Simulation summary

1. C13H12AgN3S2 in P-1: r2SCAN+rVV10 volume 10.6 Å^3/atom
2. HfSc$_{4}$N$_{4}$ in I4/m, No. 87: r²SCAN volume 12.8 Å^3/atom
3. PdMgEr in P-62m, No. 189: r²SCAN volume 21.0 Å^3/atom
4. Na$_{5}$CuO$_{5}$C in Pmm2, No. 25: r²SCAN volume 14.8 Å^3/atom
5. CuRb$_{2}$Cl$_{3}$F in Amm2, No. 38: r2SCAN+rVV10 volume 27.4 Å^3/atom
6. Bi$_{2}$ZnLa$_{6}$ in P-62m, No. 189: r2SCAN+rVV10 volume 33.5 Å^3/atom
7. Co$_{3}$VZr$_{2}$ in P6$_{3}$/mmc, No. 194: r²SCAN volume 14.2 Å^3/atom
8. CuPd$_{2}$Ta in I4/mmm, No. 139: r²SCAN volume 14.5 Å^3/atom
9. SnAl$_{3}$Au$_{4}$Sr$_{2}$ in P-4m2, No. 115: r²SCAN volume 22.1 Å^3/atom
10. Cs2MgBe2S4 in C2/m: r²SCAN volume 22.6 Å^3/atom
11. PuNpLi$_{2}$Br$_{8}$ in P-1, No. 2: r2SCAN+rVV10 volume 30.4 Å^3/atom
12. Ba$_{5}$Sb$_{8}$S$_{17}$ in C2/c, No. 15: r2SCAN+rVV10 volume 27.6 Å^3/atom
13. CaAu6Al4 in P-6m2: r²SCAN volume 18.1 Å^3/atom
14. ZnLiRbPo$_{2}$ in I-4m2, No. 119: r2SCAN+rVV10 volume 31.2 Å^3/atom
15. LaAgSnSe3 in P21/m: r2SCAN+rVV10 volume 26.8 Å^3/atom
16. Ga$_{3}$AuSc$_{4}$ in Pmm2, No. 25: r²SCAN volume 19.8 Å^3/atom
17. Sr2Ag3Au2 in C2/m: r²SCAN volume 23.8 Å^3/atom
18. MnFrP in P4/nmm, No. 129: r2SCAN+rVV10 volume 28.0 Å^3/atom
19. Sn$_{4}$GaPd$_{3}$La$_{2}$ in P-4m2, No. 115: r²SCAN volume 22.9 Å^3/atom
20. HfCoGe in P-62m: r²SCAN volume 14.9 Å^3/atom
21. Pt$_{6}$RhMg$_{5}$ in Immm, No. 71: r²SCAN volume 15.3 Å^3/atom
22. Co$_{4}$Y$_{3}$B$_{4}$C$_{3}$ in I4/mmm, No. 139: r²SCAN volume 11.5 Å^3/atom
23. C4H6N6O in Cc: r2SCAN+rVV10 volume 9.1 Å^3/atom [measured: volume = 9.79 Å³/atom (296 K, diffraction)]
24. BiSr$_{4}$Se$_{2}$I in P2/m, No. 10: r2SCAN+rVV10 volume 34.5 Å^3/atom
25. RuNaK$_{2}$Cl$_{6}$ in C2/m, No. 12: r2SCAN+rVV10 volume 24.7 Å^3/atom
26. Si2H2S3 in P-421c: r2SCAN+rVV10 volume 18.3 Å^3/atom
27. C$_{11}$H$_{9}$BrN$_{2}$O$_{2}$ in P-1, No. 2: r2SCAN+rVV10 volume 10.2 Å^3/atom
28. C$_{16}$H$_{14}$N$_{2}$O$_{4}$ in P-1, No. 2: r2SCAN+rVV10 volume 9.1 Å^3/atom [measured: volume = 9.72 Å³/atom (173 K, diffraction)]
29. NiBiO$_{4}$ in I4$_{1}$md, No. 109: r2SCAN+U volume 11.7 Å^3/atom
30. Zn$_{2}$CuRh in P4/mmm, No. 123: r²SCAN volume 12.9 Å^3/atom
31. RuSc$_{2}$C$_{2}$ in P4/mbm, No. 127: r²SCAN volume 11.4 Å^3/atom
32. Sn$_{4}$CuNi$_{15}$ in P4/mmm, No. 123: r²SCAN volume 12.2 Å^3/atom